First-principles data

## TlZr2N MAX phase
r2SCAN meta-GGA results
bulk elastic modulus: 138 GPa

## molybdenum mononitride [#194]
DFT (PBEsol) results
bulk elastic modulus: 384 GPa
experiment: MoN (P63mc): bulk modulus 345 GPa (powder, synchrotron X-ray diffraction in a diamond anvil cell)

## Fe3Al2Si [P-3m1]
r2SCAN meta-GGA results
bulk elastic modulus: 117 GPa

## MnCeNa2O4 [#10]
r2SCAN+U results
bulk elastic modulus: 87 GPa